{"compound": "Si7C3", "space_group": "R3m", "system": "+1.5% biaxial strain in the (0001) plane", "method": "GFN1-xTB (tight binding)", "density of states within about 0.2 eV of the Fermi level [states/eV per atom]": 0.094, "energy relative to the unstrained cell [meV/atom]": 4.855, "mean in-plane stress, positive in tension [GPa]": 3.482}
{"compound": "SnCo₂Ho₆", "space_group": "Immm", "method": "DFT-PBE", "lattice constant a [Å]": 9.351, "lattice constant b [Å]": 9.606, "lattice constant c [Å]": 9.889}
{"compound": "GdAlO3", "space_group": "P3m1", "method": "DFT-PBEsol", "magnetic moment [μB per atom]": 1.40}
{"compound": "akimotoite (MgSiO3)", "space_group": "R-3", "system": "+3% biaxial strain in the (0001) plane", "method": "DFT-r2SCAN", "energy relative to the unstrained cell [meV/atom]": 27.20, "mean in-plane stress, positive in tension [GPa]": 15.86}
{"compound": "GaAlN2", "space_group": "P3m1", "system": "+0.5% biaxial strain in the (0001) plane", "method": "HSE06@PBE", "calculated band gap [eV]": 3.93}
{"compound": "BiSbS3", "space_group": "C2/m", "system": "on the lattice of BiSbSe3", "method": "DFT-HSE06", "calculated band gap [eV]": 1.55}
{"compound": "Mo₅WNb", "space_group": "Fmm2", "system": "ε_[001] = -0.8%, uniaxial", "method": "PET-OMAD-S (machine-learned potential)", "energy relative to the unstrained cell [meV/atom]": 0.650, "uniaxial stress, positive in tension [GPa]": -1.719}
{"compound": "NiAs₂", "space_group": "Fm3̄m", "system": "ε_[110] = +0.5%, uniaxial", "method": "DFT-PBEsol", "density of states within about 0.2 eV of the Fermi level [states/eV per atom]": 0.298, "mean Fermi velocity [10⁵ m/s]": 5.507, "energy relative to the unstrained cell [meV/atom]": 0.110, "uniaxial stress, positive in tension [GPa]": 0.420}
{"compound": "CdAu₂Pt₄Li", "space_group": "Pmmm", "method": "DFT-r2SCAN", "density of states within about 0.2 eV of the Fermi level [states/eV per atom]": 0.414}
{"compound": "W₂S₃Se", "system": "two-dimensional structure, uniaxial strain of +4% parallel to the shortest primitive vector, no Poisson relaxation", "method": "vdW-DF-cx", "remark": "doubtful", "electron affinity [eV]": 3.92}
{"compound": "TeO₃", "space_group": "R3̄c", "experiment": "band gap = 3.25 eV (VF3-type rhombohedral (phase I, beta-TeO3), powder)", "method": "HSE06+D3(BJ)", "calculated band gap [eV]": 2.77}
{"compound": "Na₂F₃", "space_group": "R3̄c", "method": "HSEsol", "calculated band gap [eV]": 0.00}
{"compound": "Ga₃AsSb₂", "space_group": "I4̄m2", "system": "ε_[001] = -1.2%, uniaxial", "method": "DFT-PBEsol", "lattice constant a [Å]": 4.244, "lattice constant c [Å]": 17.62, "density [g/cm³]": 5.521, "mean distance to the nearest neighbour [Å]": 2.562, "shortest distance from Ga to its first shell of neighbours [Å]": 2.506, "longest distance from Ga to its first shell of neighbours [Å]": 2.620}
{"compound": "wurtzite SnC", "system": "+1.5% (0001) biaxial strain, out-of-plane dimension fixed", "method": "optB88-vdW", "electron effective mass [electron masses]": 0.04}
{"compound": "simple cubic As", "experiment": "As (R-3m): bulk modulus = 63.1 GPa (298 K)", "method": "PBE+D4", "bulk modulus [GPa]": 87}
{"compound": "Mo₄S₇Se", "space_group": "P3m1", "system": "biaxial ε∥ = -4.5%, (0001) plane", "method": "HSE06@PBE", "calculated band gap [eV]": 1.28}
{"compound": "TiHfPb₂O₆", "space_group": "Fm3̄m", "method": "DFT (LDA)", "volume [Å³ per atom]": 12.6}
{"compound": "Cs4ZrSnI12", "space_group": "R-3m", "system": "+1.5% biaxial strain in the (11-20) plane", "method": "rev-vdW-DF2", "hole mass (harmonic mean over directions) [m_e]": 1.024}
{"compound": "MoZrSi₂", "space_group": "R3̄m", "method": "SCAN", "density of states within about 0.2 eV of the Fermi level [states/eV per atom]": 0.580, "mean Fermi velocity [10⁵ m/s]": 3.611}
{"compound": "RuCo2NiSi8", "space_group": "P2/m", "system": "+0.5% biaxial strain in the (001) plane", "method": "DFT-PBEsol", "lattice constant a [Å]": 6.681, "lattice constant b [Å]": 3.820, "lattice constant c [Å]": 6.623, "density [g/cm³]": 5.259, "mean distance to the nearest neighbour [Å]": 2.309, "shortest distance from Co to its first shell of neighbours [Å]": 2.267}
{"compound": "Ti₃ZnLa₂O₁₀", "space_group": "I4̄m2", "method": "MS2", "calculated band gap [eV]": 2.48}
{"compound": "ZnSn₂CuO₄", "space_group": "P4mm", "system": "pressurized to 1 GPa", "method": "r2SCAN+D3(BJ)", "volume [Å³ per atom]": 13.8}
{"compound": "TiZrO₄", "space_group": "Cmmm", "system": "biaxial ε∥ = -1%, (001) plane", "experiment": "unstrained TiZrO4 (alloy, Pbcn): band gap = 3.65 eV (diffuse reflectance at room temperature)", "method": "GW (G0W0 from PBEsol)", "calculated smallest direct gap [eV]": 3.712}
{"compound": "Ta3MoVC5", "space_group": "R3m", "system": "+0.5% biaxial strain in the (11-20) plane", "method": "LDA (VWN)", "density of states within about 0.2 eV of the Fermi level [states/eV per atom]": 0.454}
{"compound": "PdAg₂O₂", "space_group": "Immm", "method": "WC", "lowest optical phonon at the zone centre (negative if imaginary) [cm⁻¹]": 33.74}
{"compound": "LuYLa₂O₆", "space_group": "P3m1", "method": "DFT-PBE", "static dielectric constant": 24.1}
{"compound": "VHfO₄", "space_group": "R3̄m", "method": "CHGNet 0.3.0 (machine-learned potential)", "lowest optical phonon at the zone centre (negative if imaginary) [cm⁻¹]": -202.7}
{"compound": "Mo₂ZrO₈", "system": "two-dimensional structure, uniaxial strain of +3.2% in the sheet plane, transverse to the shortest primitive vector", "method": "DFT-PBEsol", "remark": "doubtful", "hole mass (harmonic mean over directions) [m_e]": 6.189}
{"compound": "Mn3Al", "space_group": "Pm-3n", "method": "DFT-PBEsol", "volume [Å³ per atom]": 11.2}
{"compound": "CsCl", "space_group": "Pm3̄m", "system": "biaxial ε∥ = -1.5%, (110) plane", "experiment": "unstrained CsCl (Pm-3m): band gap = 8.1 eV", "method": "GW (G0W0 from LDA)", "calculated smallest direct gap [eV]": 7.664}
{"compound": "Al₅Cu₄Ag", "space_group": "C2/m", "method": "PET-OMat-S (machine-learned potential)", "lowest optical phonon at the zone centre (negative if imaginary) [cm⁻¹]": 86.14}
{"compound": "CdMgTe₂", "space_group": "R3m", "method": "vdW-DF-C09", "volume [Å³ per atom]": 33.7}